Simulation summary

Calculations on delafossite AgInO2 [R-3m] (+2% uniaxial strain along [11-20]) with r2SCAN (remark: without LO-TO splitting) yield an ω_max(Γ) of 606 cm⁻¹. Experimentally, unstrained AgInO2 (3-layer polytype, R-3m) has a highest zone-centre phonon of 614 cm⁻¹ (powder, Raman). Calculations on InAgAu4 [C2/m] (ε_[001] = -0.8%, uniaxial) with r2SCAN (remark: without LO-TO splitting) yield an ω_max(Γ) of 152 cm⁻¹. Calculations on Ag3Pt [Pm-3m] (+2% uniaxial deformation along [001], cell otherwise fixed) with WC (remark: without LO-TO splitting) yield an ω_max(Γ) of 189 cm⁻¹. Calculations on IrGe2 [Fm-3m] with HSE06 (remark: without LO-TO splitting) yield an ω_max(Γ) of 180 cm⁻¹. With r2SCAN, we obtain for Pb6S5 [C2/m] ((001)-plane biaxial strain: -1%) (remark: without LO-TO splitting) an ω_max(Γ) of 229 cm⁻¹. With r2SCAN, we obtain for Sc2YLi3S3Te3 [P31m] ((10-10)-plane biaxial strain: +1.6%) (remark: without LO-TO splitting) an ω_max(Γ) of 360 cm⁻¹. Calculations on AlTa3C [Cmcm] (at the lattice parameters of Ta3GaC) with r2SCAN (remark: without LO-TO splitting) yield an ω_max(Γ) of 728 cm⁻¹. With r2SCAN, we obtain for Cd2Ga2O5 [R3m] (remark: without LO-TO splitting) an ω_max(Γ) of 595 cm⁻¹. Calculations on Ru2NbTi [Fm-3m] with PBEsol (remark: without LO-TO splitting) yield an ω_max(Γ) of 218 cm⁻¹. Calculations on IrScMgSi [F-43m] with r2SCAN (remark: without LO-TO splitting) yield an ω_max(Γ) of 348 cm⁻¹. Calculations on TlAsSe2 [R3m] (at the lattice parameters of TlAsTe2) with HSE06 (remark: without LO-TO splitting) yield an ω_max(Γ) of 188 cm⁻¹. With PBEsol, we obtain for RuNbSi [P-6m2] ((10-10)-plane biaxial strain: +1%) (remark: without LO-TO splitting) an ω_max(Γ) of 374 cm⁻¹. Calculations on Ni4PdMo [F-43m] with HSE06 (remark: without LO-TO splitting) yield an ω_max(Γ) of 439 cm⁻¹. With r2SCAN, we obtain for tungsten trioxide [Pm-3m] (remark: without LO-TO splitting) an ω_max(Γ) of 576 cm⁻¹. Calculations on SnGe5S2Te4 [Cm] (+2% uniaxial strain along [100]) with r2SCAN (remark: without LO-TO splitting) yield an ω_max(Γ) of 231 cm⁻¹. With PBEsol, we obtain for Zr2Ir [I4/mcm] (+3% shear strain between [100] and [001]) (remark: without LO-TO splitting) an ω_max(Γ) of 208 cm⁻¹. With r2SCAN, we obtain for Sn6Si3Ge [R3m] (-0.5% uniaxial strain along [11-20]) (remark: without LO-TO splitting) an ω_max(Γ) of 362 cm⁻¹. Calculations on LiC2O2 [C2/m] (-1% biaxial strain in the (010) plane) with PBEsol (remark: without LO-TO splitting) yield an ω_max(Γ) of 1838 cm⁻¹. With r2SCAN, we obtain for BaLaPd2P2 [P-3m1] (at 1.5 GPa) (remark: without LO-TO splitting) an ω_max(Γ) of 281 cm⁻¹. With PBEsol, we obtain for GeSi5C5Sn [P3m1] (at 10 GPa) (remark: without LO-TO splitting) an ω_max(Γ) of 922 cm⁻¹. Calculations on tungsten diarsenide [C2/m] ((001)-plane biaxial strain: -0.5%) with PBEsol (remark: without LO-TO splitting) yield an ω_max(Γ) of 302 cm⁻¹. Calculations on AlLiK2H6 [Fm-3m] with r2SCAN (remark: without LO-TO splitting) yield an ω_max(Γ) of 1518 cm⁻¹. With r²SCAN+D3(BJ), we obtain for Ti3Te5Se [R3] (remark: without LO-TO splitting) an ω_max(Γ) of 278 cm⁻¹. Calculations on Zn3MgCsSb3 [Pmm2] (at the lattice parameters of CsMgZn3As3) with MACE-MPA-0 (machine-learned potential) (remark: without LO-TO splitting) yield an ω_max(Γ) of 286 cm⁻¹. With PBEsol, we obtain for Li2ThSr2S5 [C2/m] (remark: without LO-TO splitting) an ω_max(Γ) of 408 cm⁻¹. Calculations on SnHgAgCuSe2Te2 [C2] (+1.6% biaxial (010) strain at constant perpendicular cell length) with PBEsol (remark: without LO-TO splitting) yield an ω_max(Γ) of 191 cm⁻¹. Calculations on Al5C3N [P6_3mc] (ε_[11-20] = -1%, uniaxial) with PBEsol (remark: without LO-TO splitting) yield an ω_max(Γ) of 864 cm⁻¹. Measurements on unstrained Al5C3N (P63mc) find a highest zone-centre phonon of 855 cm⁻¹ (powder, Raman backscattering). Calculations on GaNi2Nb [Fm-3m] (at the lattice parameters of VNi2Ga) with PET-OMat-S (machine-learned potential) (remark: without LO-TO splitting) yield an ω_max(Γ) of 245 cm⁻¹. Calculations on Ga5N4P [R3m] with PBEsol (remark: without LO-TO splitting) yield an ω_max(Γ) of 655 cm⁻¹. Calculations on PdNaO6Br [P312] with r2SCAN (remark: without LO-TO splitting) yield an ω_max(Γ) of 669 cm⁻¹. Calculations on iron digermanide [I4/mcm] with r2SCAN (remark: without LO-TO splitting) yield an ω_max(Γ) of 308 cm⁻¹. Calculations on zinc silicate phase III (+1.5% shear deformation between [001] and [010]) with PBEsol (remark: without LO-TO splitting) yield an ω_max(Γ) of 998 cm⁻¹.